Computed values

Calculations on InPSeSn (P3m1, #156) with HSE06+D3(BJ) yield a calculated band gap of 0.7 eV. Calculations on YNi₃Zn₂ intermetallic (P6/mmm, #191) with HSE (remark: without LO-TO splitting) yield a top optical phonon of 293 cm-1. With LDA, we obtain for Ta2WO8 (Cm) (+2.25% biaxial strain in the (001) plane) a calculated band gap of 1.1 eV. Calculations on TiRh₃ intermetallic (P6₃/mmc, #194) with GGA-PBEsol yield a resistivity from phonons at 300 K (in the basal plane) of 22.40 μΩ cm, a resistivity from phonons at 300 K (along c) of 15.14 μΩ cm, an electron-phonon coupling constant λ of 0.493 and an electrons' mean free path at 300 K of 5.660 nm. Calculations on Fe₇Pd intermetallic (Im3̄m, #229) with PET-OMat-S (machine-learned potential) yield a lowest optical phonon at the zone centre (negative if imaginary) of 125.3 cm⁻¹. Calculations on AsPS₆Sr₂ (R3, #146) with HSE06+D3(BJ) yield a lowest optical phonon at the zone centre (negative if imaginary) of 56.91 cm⁻¹. With optB88-vdW, we obtain for BiSb3P4S4 (P1) (remark: doubtful: the reference from which the result counts may be unsound) an energy of mixing from SbPS and BiPS in the P1 structure of 0.834 meV/atom. With LDA, we obtain for Ga₈N₅P₃ (P3m1, #156) (remark: doubtful: it includes the strain energy of another functional's geometry) an energy of formation of -0.4 eV/atom. Calculations on CaSc2In3 (P2/m) with HISS yield a volume of 24 Å³/atom. Calculations on BiGeIO₂ (I4mm, #107) with r²SCAN yield a volume of 21 Å³/atom. With r²SCAN, we obtain for BeZnS2 (I-42d) a density of 3.423 g/cm³, a mean distance to the nearest neighbour of 2.172 Å, a lattice constant a of 5.152 Å, a lattice constant c of 10.13 Å and a mean distance from the Be site to its 4 nearest neighbours of 2.121 Å. Calculations on ordered Ga₀.₄Al₀.₆As (Cm, #8) with GFN1-xTB (tight binding) yield a shear modulus (Hill average) of 28.89 GPa, a Young's modulus (Hill average) of 75.06 GPa, a Poisson's ratio (Hill average) of 0.299, a Vickers hardness (empirical estimate) of 4.362 GPa, a longitudinal speed of sound in a polycrystal of 4.802 km/s and a transverse speed of sound in a polycrystal of 2.570 km/s. Calculations on the francium barium lead fluoride Fr₂BaPbF₆ (R3, #146) with PET-MAD-S 1.6 (machine-learned potential) yield an energy of formation of -3.2 eV/atom. With r²SCAN, we obtain for SrSn₅ intermetallic (P6/mmm, #191) a density of states within about 0.2 eV of the Fermi level of 0.459 states/eV per atom, a Drude plasma energy (mean over directions) of 6.826 eV, a Drude plasma energy (in the basal plane) of 7.698 eV, a Drude plasma energy (along c) of 4.611 eV, a resistivity times mean free path, ρλ (mean over directions) of 12.28 10⁻¹⁶ Ω m² and a resistivity times mean free path, ρλ (in the basal plane) of 9.966 10⁻¹⁶ Ω m². Calculations on BrMgO (C2/m, #12) with HSE06+D3 (remark: without LO-TO splitting) yield a top optical phonon of 1001 cm-1. Calculations on IrPdCuAl intermetallic (F4̄3m, #216) with WC yield a volume of 13 Å³/atom. Calculations on chalcopyrite BeSiN2 (I-42d) (at 2.5 GPa) with HSE yield a calculated band gap of 4.9 eV. Calculations on the gold cobalt oxide AuCoO₂ (R3̄m, #166) with r²SCAN yield a bulk modulus of 215 GPa. Calculations on AsGaInP (P4̄m2, #115) (-0.75% uniaxial strain along [001]) with r²SCAN yield an energy relative to the unstrained cell of 0.313 meV/atom and a uniaxial stress, positive in tension of -0.548 GPa. Calculations on AlN (F-43m) with PET-OMat-S (machine-learned potential) yield a volume of 11 Å³/atom. When AlN (P63mc) is measured, the volume is 10.43 Å³/atom (diffraction). Calculations on Ca₄I₅P (C2/m, #12) with LDA (remark: doubtful) yield a mean electron mass of 0.50 m_e. Calculations on the strontium cadmium hydride SrCd₂H₆ (P3̄1m, #162) with GGA-PBEsol yield a mean electronic relative permittivity of 5.602 and a long-wavelength refractive index (mean over directions) of 2.367. Calculations on AsO₈Sr₃V (R3m, #160) with HSE yield a volume of 14 Å³/atom. Calculations on cubic BaMoO₃ with r²SCAN yield a lattice constant a of 4.039 Å, a density of 7.090 g/cm³, a mean distance to the nearest neighbour of 2.187 Å, a shortest distance from O to its first shell of neighbours of 2.019 Å and a longest distance from O to its first shell of neighbours of 2.019 Å. Experimentally, BaMoO3 (Pm-3m) has a = 4.04 Å (perovskite type) and a density of 7.08 g/cm³ (cubic perovskite, theoretical density).